{"compound": "CdZn3O4", "space_group": "Amm2", "method": "WC", "calculated bandgap [eV]": 0.28, "experiment": "CdZn3O4 (alloy, P63mc): band gap 2.46 eV (film, near-band-edge luminescence)"}
{"compound": "ZrTiGe", "space_group": "P-62m", "method": "hybrid DFT (HSE06)", "calculated bandgap [eV]": 0.00}